| Formula | Space group | System | Theory | Atomic volume [Å^3/atom] | experiment |
|---|---|---|---|---|---|
| BaSrZn2SiSn | P3m1 | - | WC | 26.5 | - |
| Ta2VPt | P4/mmm | - | r²SCAN | 16.1 | - |
| Hf3N4 (hafnium(IV) nitride) | R-3m | - | WC | 11.8 | Hf3N4 (I-43d): volume = 10.75 Å³/atom (diffraction) |
| RbCO3 | R-3c | -3.6% biaxial strain in the (11-20) plane | r²SCAN | 19.4 | unstrained RbCO3 (P21/c): volume = 15.37 Å³/atom (diffraction) |
| MgYIr2Ga2 | P-3m1 | +1% biaxial strain in the (0001) plane | r²SCAN+D3(BJ)-ATM+SOC | 17.6 | - |
| Zr2GaP | Cmcm | - | BEEF-vdW | 19.1 | - |
| CuAuSn | I4/mmm | +1% biaxial strain in the (001) plane | r²SCAN | 18.2 | - |
| SrPdAu4 | F-43m | - | GGA-PBEsol | 19.4 | - |
| NaLa2TaO6 | P21/c | -2.4% biaxial strain in the (010) plane | GGA-PBEsol | 13.3 | - |
| Si5C3 | R3m | - | r²SCAN+D3(BJ)-ATM | 12.3 | - |
| AuLiCuPSe4 | I-4 | +1% uniaxial strain along [001] | GGA-PBEsol | 21.8 | - |
| In4BAs2PSb2 | Cm | -1.6% biaxial strain in the (001) plane | HSE | 26.1 | - |
| KRbZnSe2 | Ima2 | - | r²SCAN | 31.0 | - |
| Y2GaAl | Fm-3m | - | MACE-MPA-0 (machine-learned potential) | 23.6 | - |
| RbCsMgBrCl3 | I4mm | +1% biaxial strain in the (001) plane | SCAN+rVV10 | 30.8 | - |
| ordered HgS0.8Se0.2 | Cm | - | GGA-PBEsol | 26.0 | - |
| Ni2AuZn3 | P4/mmm | - | HSE | 13.2 | - |
| LiLu2RuO6 | P21/c | -1.6% uniaxial strain along [010] | GGA-PBEsol | 10.7 | - |
| ordered Ba0.5Sr0.5PbO3 | Imm2 | - | MACE-MPA-0 (machine-learned potential) | 15.9 | - |
| GeC (germanium carbide) | R-3m | -1.5% biaxial strain in the (0001) plane | PBEsol+D3(BJ) | 11.8 | - |
| ordered Cd0.5Hg0.5Se | P-4m2 | at 8 GPa | GGA-PBEsol | 25.4 | - |
| MgHgZn2Te4 | P3m1 | - | BEEF-vdW | 33.4 | - |
| MgMo2O4 | Fd-3m | at 9 GPa | MS-PBEl | 10.8 | - |
| CaCdZn2S4 | Amm2 | +1.5% uniaxial strain along [100] | GGA-PBEsol | 23.1 | - |